Computed values

TiCrC in P4/nmm / r2SCAN+rVV10 / density of states within about 0.4 eV of the Fermi level 0.317 states/eV per atom
intermetallic NbRu3Al2 in Cmmm / HSEsol / theoretical band gap 0.0 eV
Al2Cu2SSeTe2 in C2, +3% uniaxial strain along [010] / r²SCAN (remark: doubtful) / mean electronic relative permittivity 7.601 / long-wavelength refractive index (mean over directions) 2.757
α-zirconium monosilicide / PBEsol / volume 17 Å³ per atom [experiment: volume = 17.41 Å³/atom (diffraction)]
Al4GaN2P3 in I-4m2 / LDA / energy of formation -0.8 eV per atom
Al7P5Sb2 in R3m / HISS / theoretical smallest direct gap 1.813 eV / hole mass (harmonic mean over directions) 0.294 m_e
intermetallic Y3Ru2Ni in P4/mmm / HSE06 / lowest optical phonon at the zone centre (negative if imaginary) 64.23 cm⁻¹
CuTiP2 in P4/nmm / PBEsol / bulk modulus 147 GPa
Nb (niobium), +1% biaxial strain in the (001) plane / GFN1-xTB (tight binding) / volume 19 Å³ per atom [experiment: unstrained Nb (Im-3m): volume = 18.56 Å³/atom (diffraction)]
Br5ClK2V2 in Amm2 / LDA (remark: not the ground state; doubtful: it includes the strain energy of another functional's geometry) / energy of formation -1.5 eV per atom
intermetallic LaAuGa6 in P4/mmm, at 20 GPa / HSE12s / volume 17 Å³ per atom
intermetallic BaLaCu2Bi2 in P-3m1 / WC / density of states within about 0.2 eV of the Fermi level 0.555 states/eV per atom
intermetallic AgSn2 in I4/mcm / LDA / density of states within about 0.2 eV of the Fermi level 0.385 states/eV per atom
F5Fr2NbO in I4mm, -4.5% uniaxial strain along [100], other dimensions held / r²SCAN / energy relative to the unstrained cell 3.509 meV/atom / uniaxial stress, positive in tension -1.162 GPa
intermetallic MnSn in P213 / PET-OMat-S (machine-learned potential) (remark: without LO-TO splitting) / top optical phonon 214 cm⁻¹
intermetallic V2MoAl in Ama2 / PET-MAD-S 1.6 (machine-learned potential) / volume 14 Å³ per atom
cesium magnesium tin telluride (Cs2MgSnTe4) in I-42m / HSE06 / theoretical smallest direct gap 2.237 eV / hole mass (harmonic mean over directions) 0.580 m_e
Cs2NaLiMn2Te4 in C222 / LC-ωPBE (remark: not the ground state) / highest zone-centre vibration of the computed cell 346.4 cm⁻¹ / largest spin moment on one atom 4.687 μB
intermetallic ZrIr2Pt in Cmmm / SCAN+rVV10 / density of states within about 0.4 eV of the Fermi level 0.402 states/eV per atom
In4NPSb2 in Amm2 / PBEsol / theoretical band gap 0.0 eV
indium aluminum molybdenum oxide (InAlMo2O8) in P-3m1, -0.5% biaxial strain in the (0001) plane / LMBJ / theoretical smallest direct gap 2.717 eV
MgO8Sb4 in P-1 / r²SCAN / energy of formation -1.5 eV per atom
Pb2ZrTiO6 (PZT 50/50) in Cm, -3% biaxial strain in the (010) plane / SCAN / theoretical band gap 2.8 eV
intermetallic NiIn2 in Fm-3m, +2% biaxial strain in the (001) plane / PBEsol / lowest optical phonon at the zone centre (negative if imaginary) 127.3 cm⁻¹